Calculated properties

| crystal | space group | system | functional | remark | result | lab value |
|---|---|---|---|---|---|---|
| C2Hf3N | #139 | W replacing Hf (next to 2 C and 4 N), 1 out of 15 | revTPSS | - | mean density of states in a window of roughly ±0.4 eV centred on EF 0.195 states/eV per atom | - |
| MgS2SeZn2(11-20) slab | #156 | slab thickness = 4.0 Å | GGA-PBE | - | average nearest-neighbor distance 2.329 Å; film thickness measured between the outermost atomic centers 2.790 Å; shortest interatomic distance 2.242 Å | - |
| Ta2AsP | P-6m2 | (11-20) surface, 6.7 Å film | SevenNet-l3i5 (machine-learned potential) | - | γ_surf 1.87 J m⁻² | - |
| silver subfluoride (Ag2F) | - | (10-10) face, slab thickness = 7.6 Å | GGA-PBE | - | work function φ 4.70 eV | - |
| CaCoFeP2 | #119 | - | PBE+D2 | doubtful: it includes the strain energy of another functional's geometry | E_form -0.93 eV per atom | - |
| HfSe2Te2Zr | #156 | neutral vacant Zr site, vs. pure elements, 24 atoms/cell | PBE+D3(BJ) | doubtful: the cell, or its vacuum, may be too small for this result | ΔEf 5.09 eV | - |
| AsCdHgI | #160 | - | DFT-LDA | doubtful: the cell is unstable against strain in DFT | elastic stiffness coefficient c11 50.85 GPa; elastic stiffness coefficient c12 62.98 GPa; elastic stiffness coefficient c13 10.85 GPa; elastic stiffness coefficient c33 33.89 GPa; elastic stiffness coefficient c44 1.24 GPa | - |
| rutile TiO2 | P42/mnm | (100) surface, 4.6 Å film | r2SCAN meta-GGA | - | ionization potential (IP) 8.33 eV | TiO2 (P42/mnm): ionisation energy 8.2 eV ((110) face) |
| GeO8SiSn2 | #65 | neutral vacant O site (next to 1 Ge and 2 Sn), vs. pure elements, 24 atoms/cell | SevenNet-l3i5 (machine-learned potential) | - | ΔEf 3.82 eV | - |
| As2CdRbY(010) slab | #36 | slab thickness = 15.0 Å | PBE+rVV10L | doubtful: it includes the strain energy of another functional's geometry | γ_surf 1.02 J m⁻² | - |
| ZrSnS2Se2 | Pm | sheet, 1 layer | HSE03 | doubtful | electron affinity χ 6.10 eV | - |
| ZrWCO | R3m | Nb substituting for Zr, 1 in 7 | r2SCAN meta-GGA | - | mean density of states in a window of roughly ±0.4 eV centred on EF 0.299 states/eV per atom | - |